First-principles data

We ran HSE06 on IrPt2Sn [P4/mmm] and found that its calculated band gap is 0.00 eV.
When ScRu3C [Pm-3m] is calculated with SOGGA (remark: without LO-TO splitting), the highest zone-center phonon is 576 cm⁻¹.
When LaLuS2 [R3m] is calculated with PET-OMat-S (machine-learned potential), the shear modulus (Hill average) is 49.79 GPa, the Young's modulus (Hill average) is 124.5 GPa, the elastic constant C11 is 137.1 GPa, the elastic constant C12 is 49.05 GPa, the elastic constant C13 is 58.41 GPa and the elastic constant C33 is 142.7 GPa.
We ran B3LYP+SOC on Ba2CdSb2 [Cmc2_1] and found that its volume is 40.4 Å³ per atom.
We ran r2SCAN on MnCoNi4 [Pmm2] (at 5 GPa) and found that its magnetic moment is 1.37 μB per atom.
We ran SevenNet-l3i5 (machine-learned potential) on Sr6Bi3IBr2 [C2/m] and found that its formation energy is -1.38 eV per atom.
We ran r2SCAN+rVV10 on CaPb2Br5Cl [Cm] and found that its density is 5.086 g/cm³, its mean distance to the nearest neighbour is 2.890 Å, its lattice constant a is 17.08 Å, its lattice constant b is 4.355 Å, its lattice constant c is 7.809 Å and its β of the conventional cell is 91.00 °.
Measurements on unstrained ScPdSb (F-43m) find a band gap of 0.23 eV. When half-Heusler ScPdSb [F-43m] ((001)-plane biaxial strain: +0.5%) is calculated with vdW-DF-C09, the calculated band gap is 0.23 eV.
When Hg2Al [P2_1/m] is calculated with r2SCAN (remark: doubtful: it relaxed to a cell whose proportions differ from the given one's by over 8%), the density of states within about 0.2 eV of the Fermi level is 0.330 states/eV per atom.
We ran HSE06+BSE on AlBN2 [Pmc2_1] ((001) in-plane biaxial strain of +1%, no out-of-plane cell relaxation) and found that its refractive index at 589 nm with excitons is 2.258.
We ran HSE06 on KAuS3 [C2/c] and found that its lowest optical phonon at the zone centre (negative if imaginary) is -28.89 cm⁻¹.
We ran r2SCAN on AuSnBi [F-43m] and found that its mean Fermi velocity is 7.416 10⁵ m/s.